According to PBE, CaZrCd4Sb4 [P2/m] (remark: doubtful) has a D(E) averaged from about 0.2 eV below to about 0.2 eV above E$_{F}$ of 0.329 states/eV per atom.
At the r2SCAN level, Sc$_{3}$GaN$_{4}$ [No. 123] (shear strain of +1.2% between the [100] and [001] directions) shows a mean distance to the closest neighbouring atom of 2.167 Å, a minimum distance from Ga to its nearest neighbors of 2.151 Å and a first-shell Ga bond distance (max.) of 2.228 Å.
Measurements on Fe (Im-3m) find a volume of 11.64 Å³/atom (10 K, diffraction). According to r2SCAN, bcc Fe [Im-3m] has a mean atomic volume of 11.7 Å³/atom.
According to GLLB-SC, ZrTi$_{3}$O$_{8}$ [No. 115] ((110) in-plane biaxial strain of -3.6%) (remark: doubtful) has a harmonic mean of the directional hole effective masses of 2.210 m0.
In the lab, SnS (Pnma) shows a shear modulus of 23.11 GPa (polycrystal, 97% dense, ultrasonic speeds), a Young's modulus of 39.6 GPa (ultrasonic pulse echo), a Poisson's ratio of 0.37 (ultrasonic pulse echo), a longitudinal speed of sound of 3715 m/s, or 3.715 km/s (ultrasonic pulse echo) and a transverse speed of sound of 1701 m/s (ultrasonic pulse echo). At the r2SCAN level, rock-salt stannous sulfide shows a modulus of rigidity (Hill average) of 33.65 GPa, a Young's modulus (Voigt–Reuss–Hill average) of 84.80 GPa, a ΔE relative to Pnma of 92.95 meV atom⁻¹, a VRH Poisson's ratio of 0.260, a speed of sound (longitudinal, polycrystalline) of 4.502 km s⁻¹ and a shear sound speed (polycrystalline) of 2.563 km s⁻¹.
According to r2SCAN, bixbyite diindium trioxide [No. 206] ((001) in-plane biaxial strain of -3%) (remark: doubtful) has a harmonic mean of the directional hole effective masses of 3.165 m0.
According to PBEsol, Ti4CN3 [C2/m] (-0.8% uniaxial strain along [100]) has a D(E) averaged from about 0.2 eV below to about 0.2 eV above E$_{F}$ of 0.360 states/eV per atom, a total energy per atom referenced to zero strain of 0.924 meV atom⁻¹ and a uniaxial normal stress (compression negative) of -3.704 GPa.
According to PBEsol, AlGaN$_{2}$ [No. 123] (uniaxially strained by +1% along [110], zero transverse strain) has a calculated band gap of 0.98 eV.